Within WC, breithauptite (nickel monoantimonide) (at 20 GPa) is found to have a computed band gap of 0.00 eV.

Within DFT (PBE), Hf2TiN3 (No. 164) (lattice fixed to that of Hf2TiC3) is found to have a density of states within about 0.2 eV of the Fermi level of 0.361 states/eV per atom.

Within PET-OMAD-S (machine-learned potential), layered lithium cobalt dioxide (No. 166) ((0001) plane strained biaxially by +0.75%) is found to have an energy relative to the unstrained cell of 1.243 meV/atom and a mean in-plane stress, positive in tension of 3.321 GPa.

Within PET-OMAD-S (machine-learned potential), BAlN2 (No. 166) is found to have a volume of 6.8 Å³/atom.

Within DFT (PBEsol), Ti2Cd (No. 139) is found to have a resistivity times mean free path, ρλ (along c) of 23.79 10⁻¹⁶ Ω m².

Within DFT (PBEsol), anti-CdCl2-type dicesium oxide (No. 166) (at 1.5 GPa) (remark: without LO-TO splitting) is found to have a highest zone-center phonon frequency of 292 cm-1.

Within PET-OMAD-S (machine-learned potential), zinc-blende GaP (F-43m) is found to have a Poisson's ratio (Hill average) of 0.259, a longitudinal speed of sound in a polycrystal of 5.764 km/s, a transverse speed of sound in a polycrystal of 3.286 km/s and an elastic Debye temperature of 399.9 K. Measurements on GaP (F-43m) find a Poisson's ratio of 0.31 (single crystal), a longitudinal speed of sound of 6.32 km/s (298 K), a transverse speed of sound of 3.75 km/s and a Debye temperature of 460 K (cubic).

ordered In0.5Ga0.5P (No. 156) (under uniaxial strain of +2.4% in the [0001] direction) was studied in PW91, where its energy relative to the unstrained cell equals 5.362 meV/atom and its uniaxial stress, positive in tension equals 3.110 GPa.

Within PBEsol+D3(BJ), 2H-stannic sulfide (No. 164) (at 1.5 GPa) is found to have a volume of 20.4 Å³/atom.

Within SevenNet-0 (machine-learned potential), TiV2CN2 (No. 187) is found to have a formation energy of -0.89 eV/atom.

Within DFT (PBEsol), GaBPSb (No. 156) is found to have a hole mass (harmonic mean over directions) of 0.235 m_e, a shear modulus (Hill average) of 65.51 GPa, a Young's modulus (Hill average) of 158.9 GPa, an elastic constant C11 of 193.6 GPa and an elastic constant C12 of 49.29 GPa.

Within r2SCAN meta-GGA, yttrium(III) phosphide (YP) (No. 225) is found to have a volume of 22.9 Å³/atom. In the lab, YP (Fm-3m) shows a volume of 22.69 Å³/atom (diffraction).

Within DFT (PBEsol), LaZn5 (No. 191) (remark: without LO-TO splitting) is found to have a highest zone-center phonon frequency of 219 cm-1.

antifluorite dimagnesium plumbide was studied in DFT-LDA, where its density of states within about 0.4 eV of the Fermi level equals 0.113 states/eV per atom.

RbLiO (No. 129) was studied in DFT (PBEsol) (remark: doubtful), where its hole mass (harmonic mean over directions) equals 1.184 m_e, its longitudinal speed of sound in a polycrystal equals 2.793 km/s, its transverse speed of sound in a polycrystal equals 1.826 km/s and its elastic Debye temperature equals 235.4 K.

Within DFT (PBEsol), Ru2Ir (P-3m1) is found to have a lattice constant a of 2.677 Å, a lattice constant c of 6.568 Å, a density of 16.06 g/cm³ and a mean distance to the nearest neighbour of 2.645 Å.

zinc-blende aluminium arsenide (No. 216) (under uniaxial strain of -1% in the [111] direction) was studied in PET-OMat-S (machine-learned potential), where its volume equals 23.4 Å³/atom. In the lab, unstrained AlAs (F-43m) shows a volume of 22.67 Å³/atom (diffraction).

CuAu3 (Pm-3m) was studied in PET-OMAD-S (machine-learned potential), where its shear modulus (Hill average) equals 34.55 GPa, its Young's modulus (Hill average) equals 96.55 GPa, its elastic constant C11 equals 190.2 GPa, its elastic constant C12 equals 139.4 GPa, its elastic constant C44 equals 42.46 GPa and its Poisson's ratio (Hill average) equals 0.397.

AlBNAs (No. 160) was studied in SCAN, where its mean electron effective mass equals 0.35 m_e.

Within HSE06@PBE, ordered Ga0.5Al0.5N (No. 160) is found to have a computed smallest direct gap of 4.028 eV.

rock-salt LuS (Fm-3m) (+1.5% biaxial strain in the (001) plane, other dimensions held) was studied in DFT (PBEsol), where its mean distance to the nearest neighbour equals 2.654 Å, its shortest distance from Lu to its first shell of neighbours equals 2.654 Å and its longest distance from Lu to its first shell of neighbours equals 2.693 Å.

Within PET-OMat-S (machine-learned potential), TiTaW2 (No. 35) is found to have a bulk modulus of 202 GPa.

Within PET-OMAD-S (machine-learned potential), LiRuGa2 (No. 225) is found to have a bulk modulus of 118 GPa.

Within PBEsol on HSE06 bands with spin–orbit coupling, antifluorite dilithium sulfide is found to have an electron mobility at 300 K (mean over directions) of 128.9 cm²/(V s), an electron mobility at 300 K (in the strained plane, on average) of 128.9 cm²/(V s) and an electron mobility at 300 K (normal to the strained plane) of 128.9 cm²/(V s).

rock-salt hafnium(IV) carbide (shear strain of +4.5% between the [001] and [110] directions) was studied in PET-MAD-S 1.6 (machine-learned potential), where its lowest optical phonon at the zone centre (negative if imaginary) equals 404.3 cm⁻¹.

NaCl-type barium monotelluride (under uniaxial strain of +0.75% in the [110] direction) was studied in DFT (PBEsol) (remark: doubtful), where its mean electron effective mass equals 0.35 m_e.

cubic strontium difluoride was studied in DFT (PBEsol) (remark: without LO-TO splitting), where its highest zone-center phonon frequency equals 284 cm-1. Experimentally, it has a highest zone-centre phonon of 383 cm⁻¹ (fluorite, 300 K).

KRh2P2 (I4/mmm) was studied in PET-OMAD-S (machine-learned potential) (remark: without LO-TO splitting), where its highest zone-center phonon frequency equals 374 cm-1.

Within TASK, CsLaS2 (No. 166) (remark: doubtful) is found to have a hole mass (harmonic mean over directions) of 1.098 m_e.

Within DFT (PBEsol), RhAgCu2 (No. 123) is found to have a density of 10.65 g/cm³, a mean distance to the nearest neighbour of 2.578 Å, a lattice constant a of 4.284 Å, a lattice constant c of 2.871 Å and a mean distance from the Rh site to its 12 nearest neighbours of 2.702 Å.

Within PET-OMAD-S (machine-learned potential), rock-salt zirconium(III) nitride (under uniaxial strain of +1% in the [110] direction) is found to have an energy relative to the unstrained cell of 1.030 meV/atom and a uniaxial stress, positive in tension of 2.803 GPa.

ZrNi2Al (Fm-3m) (on the lattice of ZrNi2Ga) was studied in DFT (PBEsol), where its computed band gap equals 0.00 eV. Measurements on unstrained ZrNi2Al (Heusler, Fm-3m) find a band gap of 0 eV (a metal, no gap).